compound  space group  theory  remark  result  experiment
NH4InBr2  P-42m  r2SCAN+rVV10  -  density ρ 3.91 g cm⁻³; atomization energy per atom 3.09 eV per atom  -
LiAgI2  I-42d  r2SCAN+rVV10  -  computed smallest direct band-gap energy E_g,dir 3.05 eV  -
Lu7Te  Cmcm  r2SCAN+rVV10  -  density ρ 10.16 g cm⁻³; ΔE vs. competing phases 13 meV atom⁻¹; atomization energy per atom 4.67 eV per atom; density of states at the Fermi energy 0.95 per eV per atom  -
TaRu3C(1 1 0) surface  Pm-3m  PBEsol  -  electron work function 4.45 eV  -
LiLaIn2I6  R3  r2SCAN+rVV10  -  net spin moment 0.00 μB per atom  -
Mg3GaN3  R3m  HSE06  -  computed smallest direct band-gap energy E_g,dir 2.44 eV  -
Zr2SiSb3  P21/m  PBEsol, from the Fermi surface  -  mean plasma frequency 2.87 eV  -
CuPt-type In0.5Al0.5P  -  r2SCAN+rVV10  -  electron effective mass m* 0.35 m₀  -
Li2ZnTiO4  I-4  r2SCAN  -  largest squared coupling factor of the longitudinal thickness mode 1.6 %; d_33,max 3.7 pC/N; maximum longitudinal piezoelectric constant e_33 0.42 C m⁻²; max. clamped-film piezoelectric constant e31,f 0.41 C m⁻²; highest longitudinal piezoelectric g constant 54.1 mV m/N; maximum energy harvesting figure of merit e31,f²/ε 2.3 GPa  -
Cs2Au  Fm-3m  r2SCAN  -  spectral width of the transparent region above the lowest plasmon frequency 1.18 eV; hyperbolic bandwidth 0.00 eV; C* (CIE L*C*h) 71; L* colour parameter 48; CIE a* 53; colour coordinate b* 47  -
Mg2Tl  P-62m  r2SCAN  -  atomic volume 23.0 Å³ per atom  -
BiO(HCO2)  P2_1/m  r2SCAN+D4  -  net spin moment 0.00 μB per atom  -
LaCrF6  R-3  r2SCAN+U  the magnetic order is undecided  net spin moment 0.38 μB per atom  -
InSe  R-3m  r2SCAN+rVV10  -  computed electronic band gap 0.76 eV  InSe (layered bulk crystal, polytype not specified, R3m): band gap 1.35 eV (optical transmission)
CaCuZn  Pnma  PBEsol  -  density ρ 4.96 g cm⁻³; density of states at the Fermi energy 0.58 per eV per atom  -
Li2Sn3  P4/mmm  r2SCAN  -  computed electronic band gap 0.00 eV  -
tetragonal rutile tin dioxide  -  r2SCAN+rVV10  -  atomic volume 12.0 Å³ per atom  volume 11.92 Å³/atom (diffraction)
RbTaOCl4  Pmn2_1  r2SCAN+rVV10  without LO-TO splitting  highest Γ-point phonon frequency 596 cm^-1  -
BaHgO2  P2_12_12  PBEsol  -  ε_∞ 4.42; minimum optical phonon frequency at q = 0 29 cm^-1; highest phonon frequency at Γ with the non-analytical term correction 637 cm^-1; summed width of the hyperbolic frequency windows 156 cm^-1  -
NbO2F  Cc  r2SCAN+rVV10  -  ΔE_f -3.00 eV per atom  -
Na2(NO3)Br  Pnma  r2SCAN+rVV10  -  ΔE_f -1.24 eV per atom  -
Lu7Zr3Sb7  P4/nmm  r2SCAN+rVV10  -  ΔE_f -1.03 eV per atom  -
ThSi2-type barium digermanide  -  r2SCAN  -  atomic volume 28.2 Å³ per atom  volume 27.93 Å³/atom (diffraction)
dicesium disulfide  Immm  r2SCAN  -  density ρ 3.18 g cm⁻³; ΔE vs. competing phases -53 meV atom⁻¹; atomization energy per atom 2.95 eV per atom  density 3.83 g/cm³
SrSbSeIF  P4/nmm  r2SCAN+rVV10  -  net spin moment 0.00 μB per atom  -
SrZn2P2  P-3m1  r2SCAN, averaged at 300 K  -  avg. m_h* 0.37 m₀  -
cubic antiperovskite Rb3OBr  -  r2SCAN+rVV10  -  ΔE_f -1.46 eV per atom  -
AcAgSb2  P4/nmm  r2SCAN+rVV10  -  net spin moment 0.00 μB per atom  -
CuNbCl6  R3  r2SCAN  -  computed smallest direct band-gap energy E_g,dir 0.52 eV  -
ScIrSn  P-62m  r2SCAN  -  ΔE_f -0.86 eV per atom  -
anti-CdI2-type Ti2O  P-3m1  r2SCAN  -  net spin moment 0.00 μB per atom  -
AgGeTaO5  C2/c  r2SCAN  -  net spin moment 0.00 μB per atom  -